Simulation summary

With PET-MAD-S 1.6 (machine-learned potential), we obtain for TaAsSe [#71] a volume of 18.9 Å³ per atom. With PBEsol, we obtain for C14 Cr2Ti [#194] (at 9 GPa) a volume of 12.5 Å³ per atom. Measurements on Cr2Ti (P63/mmc) at ambient pressure find a volume of 14.05 Å³/atom (diffraction).